KFeTi₃O₈ in Cm / r2SCAN+U / G 44 GPa / Young's modulus (Y) 119 GPa
CASN (CaAlSiN₃) in Cc / r2SCAN / G 101 GPa / Young's modulus (Y) 256 GPa
BaSrAlSbO₆ in F4̄3m / r2SCAN / G 111 GPa / Young's modulus (Y) 274 GPa
Nd₂GaTe in Cmcm / r2SCAN / G 36.4 GPa / Young's modulus (Y) 91 GPa
rhombohedral bismuth ferrite / r2SCAN+U / G 45 GPa / Young's modulus (Y) 118 GPa
calcium titanate (CaTiO₃) in R3̄, no spin / r2SCAN / G 65.9 GPa / Young's modulus (Y) 173 GPa [measured: CaTiO3 (perovskite, Pnma): shear modulus 104 GPa (isotropic aggregate value)]
Ca3ScAl8 in P-4m2 / r2SCAN / G 52 GPa / Young's modulus (Y) 124 GPa
K₂NiH₅ in P4/mmm / r2SCAN / G 10 GPa / Young's modulus (Y) 25 GPa
V₂Si₂O₇ in P1̄ / r2SCAN+U / G 80 GPa / Young's modulus (Y) 209 GPa
YZr₃N₄ in Cmmm / r2SCAN / G 160 GPa / Young's modulus (Y) 392 GPa
Ti₂AlB₂ in Cmmm / r2SCAN / G 158.9 GPa / Young's modulus (Y) 368 GPa
RbSi2O4(OH) in C2/m / r2SCAN / G 15 GPa / Young's modulus (Y) 39 GPa
full-Heusler Cu₂MnSn / PBEsol / G 25 GPa / Young's modulus (Y) 70 GPa
Sr₄PI₅ in C2/m / r2SCAN / G 10 GPa / Young's modulus (Y) 26 GPa
Er₃Ag₂Ga₉ in Immm / r2SCAN / G 35.2 GPa / Young's modulus (Y) 93 GPa
Co3InN in Pm-3m / r2SCAN / G 106 GPa / Young's modulus (Y) 272 GPa
chromium niobate (CrNbO₄) in I4₁md / r2SCAN+U / G 107 GPa / Young's modulus (Y) 277 GPa [measured: CrNbO4 (alloy, P42/mnm): shear modulus 100 GPa, Young's modulus 253 GPa]
MgCd₂Te₃ in Cc / r2SCAN+rVV10 / G 13 GPa / Young's modulus (Y) 36 GPa
antifluorite potassium sulfide / r2SCAN+rVV10 / G 10 GPa / Young's modulus (Y) 25 GPa
A15 Nb₃Ga / PBEsol / G 44 GPa / Young's modulus (Y) 121 GPa
SrMn₂F₆ in Pnma / r2SCAN+U / G 27 GPa / Young's modulus (Y) 73 GPa
NaLaMgH6 in P3 / r2SCAN / G 32 GPa / Young's modulus (Y) 75 GPa
Ba₃Zn₈ in Immm / r2SCAN / G 7 GPa / Young's modulus (Y) 20 GPa
ThAu₂In in Fm3̄m / r2SCAN / G 22 GPa / Young's modulus (Y) 63 GPa